Simulation summary

Sc4BiSe2 in P21/m, neutral Sc vacancy (8-fold site), 28-atom cell
functional: r2SCAN
D(E) averaged from about 0.4 eV below to about 0.4 eV above E_F: 0.672 states/eV per atom

MoW3NbC5 in P3m1, neutral V_Mo defect, 40-atom cell
functional: r2SCAN
D(E) averaged from about 0.4 eV below to about 0.4 eV above E_F: 0.287 states/eV per atom

NdN in Fm-3m
functional: HSE06
largest local magnetic moment (spin contribution): 2.847 μ_B
experimental value: ordered moment = 2.69 μB (for Nd, by neutron diffraction, on a powder)

ScCa2SbO6 in Fm-3m
functional: revTPSS
cell volume per atom: 12.9 Å³/atom

YbH2O2Cl in P2_1/m, (010) surface, 7.0 Å film
functional: r2SCAN
electron work function: 7.11 eV

Ti5Si in R32, neutral N interstitial, 24-atom cell
functional: HSE06
D(E) averaged from about 0.4 eV below to about 0.4 eV above E_F: 0.553 states/eV per atom

PbAl7Cu4Ca in P1, middle pair
functional: PBEsol
D(E) averaged from about 0.4 eV below to about 0.4 eV above E_F: 0.285 states/eV per atom
energy change ΔE on forming the pair from isolated defects: -0.243 eV

InKS in Cmcm
functional: HSE06
remark: doubtful: it includes the strain energy of another functional's geometry
E_form: -0.85 eV/atom

Ac2SrS2H4 in I4/mmm, (100) surface, 4.2 Å film
functional: r2SCAN+SOC
E_surf: 0.73 J m⁻²

HfZrTiN2 in Cm
functional: r2SCAN
D_calc: 8.671 g/cm3
average nearest-neighbor distance: 2.114 Å
a: 10.10 Å
cell parameter along the b axis: 4.642 Å
c lattice constant: 6.183 Å
interaxial angle β in the conventional cell: 114.0 °

Ga2Zn7Sc3 in C2/m, Cd_Ga defect, 1 in 6
functional: LDA
D(E) averaged from about 0.4 eV below to about 0.4 eV above E_F: 0.633 states/eV per atom

CrTi4CN4 in R-3m, neutral Ti_Cr defect, 40-atom cell, from the pure elements
functional: SevenNet-0 (machine-learned potential)
formation energy: -2.94 eV

Ga5ZnAg6 in C2/m
functional: PBEsol
D(E) averaged from about 0.4 eV below to about 0.4 eV above E_F: 0.341 states/eV per atom

Tl2LaRbBr6 in R3, Sr_Rb defect, 1 in 4
functional: r2SCAN+D3(BJ)
net spin magnetization integrated over the cell: 1 μ_B
largest local magnetic moment (spin contribution): 0.112 μ_B

ZnHgSTe in P2, Sb_Te defect (next to 1 Hg and 3 Zn), 8.33% Sb
functional: HSE06+D3(BJ)
calculated width of the largest electronic gap close to E_F: 1.089 eV
calculated HOMO-LUMO gap: 0.000 eV

Sc2La2N2O3 in Cm
functional: MACE-MPA-0+D3(BJ) (machine-learned potential)
K_0: 108 GPa

BiSbSeTe2, two-dimensional (2D) nanosheet
functional: LDA
ionization energy: 5.42 eV

Ag3Cu3P2S8 in P1
functional: DD-r2SCANH
calculated width of the largest electronic gap close to E_F: 2.424 eV
calculated HOMO-LUMO gap: 2.424 eV
experimental value: Ag1.5Cu1.5PS4 (alloy, Pmn21): band gap = 2.37 eV (diffuse reflectance)

MnRh4CuGa2 in P4/mmm, neutral Cu-on-Mn antisite, 32-atom cell
functional: r2SCAN
remark: not the ground state
D(E) averaged from about 0.4 eV below to about 0.4 eV above E_F: 0.728 states/eV per atom
degree of spin polarisation around E_F: 12.49 %
net spin magnetization integrated over the cell: 14.24 μ_B
largest local magnetic moment (spin contribution): 3.920 μ_B

Ca2MgCu4Si3 in C222, Y substituting for Ca, 1 in 6
functional: r2SCAN
D(E) averaged from about 0.4 eV below to about 0.4 eV above E_F: 0.395 states/eV per atom

SnSi4 in C2/c, As_Si defect (site 2 of 4), 1 in 24
functional: HSE06
calculated width of the largest electronic gap close to E_F: 0.423 eV
calculated HOMO-LUMO gap: 0.000 eV

BiInPt2Ti2 in I-42d
functional: HSE06
calculated E_gap: 1.17 eV

Cd3ZnTe4 in Pm, Bi substituting for Cd (site 1 of 3), 1 in 12
functional: PBEsol
remark: doubtful
substitution energy E_sub: 1.90 eV

FeAl3Y4I4 in Cm
functional: rev-vdW-DF2
total magnetic moment per atom: 0.03 μ_B/atom